{"formula": "antifluorite K2O", "sg": "Fm-3m", "xc": "vdW-DF2", "formation energy from the elements [eV per atom]": -1.36, "observed": "formation enthalpy -361.5 kJ/mol, or -1.249 eV/atom (298 K)"}
{"formula": "half-Heusler TiCoSb", "sg": "F-43m", "xc": "r2SCANh", "θ_D [K]": 443, "observed": "Debye temperature 417 K (half-Heusler, from elastic constants, sound velocity measurement)"}
{"formula": "alpha-Mg", "xc": "BLYP", "V/N [A^3/atom]": 23.4, "observed": "volume 23.79 Å³/atom (diffraction)"}
{"formula": "YAG (Al5Y3O12)", "sg": "Ia-3d", "xc": "r2SCAN meta-GGA", "highest vibrational frequency at Γ including longitudinal-transverse optical splitting [cm-1]": 871}
{"formula": "MnCuO2", "sg": "C2/m", "xc": "vdW-DF2", "a [Å]": 5.877, "b lattice parameter [Å]": 2.942, "cell length c [Å]": 6.024, "beta [°]": 104.10, "observed": "a = 5.592, b = 2.883, c = 5.892 Å (on the paper's own axes)"}
{"formula": "olivine-type ZnTm2S4", "xc": "HSEsol", "remark": "4f levels left out", "calculated band gap [eV]": 3.22, "observed": "band gap 3.6 eV (olivine type)"}
{"formula": "EuB6", "sg": "Pm-3m", "xc": "r2SCAN meta-GGA", "magnetic moment per atom [μ_B/atom]": 0.98, "observed": "net moment 1 μB/atom"}
{"formula": "C14 Os2Y", "sg": "P6_3/mmc", "xc": "revPBE", "μ_spin(Os) [μ_B]": 0.00}
{"formula": "A-type Pr2O3", "xc": "PBE0", "V/N [A^3/atom]": 15.9, "observed": "Pr2O3 (P321): volume 15.40 Å³/atom (diffraction)"}
{"formula": "Na2O2", "sg": "P-62m", "xc": "HSEsol", "a [Å]": 6.121, "cell length c [Å]": 4.403, "observed": "a = 6.22, c = 4.47 Å"}
{"formula": "BeSO4", "sg": "I-4", "xc": "DFT-LDA", "a [Å]": 4.429, "cell length c [Å]": 6.864, "observed": "a = 4.493, c = 6.894 Å (tetragonal)"}
{"formula": "ZrS3", "sg": "P2_1/m", "xc": "BLYP", "remark": "it relaxed far from the starting structure", "a [Å]": 5.323, "b lattice parameter [Å]": 3.719, "cell length c [Å]": 14.337, "beta [°]": 92.32, "observed": "a = 5.124, b = 3.624, c = 8.98 Å (diffraction, on the paper's own axes)"}